Simulation summary

crystal  space group  method  valence of the lanthanide in the Hubbard-I limit  charge-transfer energy from the filled bands to the 4f shell [eV]
RbEuV2O7  R3  the Hubbard-I limit (on PBEsol, with multiplets scaled to measurement)  3  3.51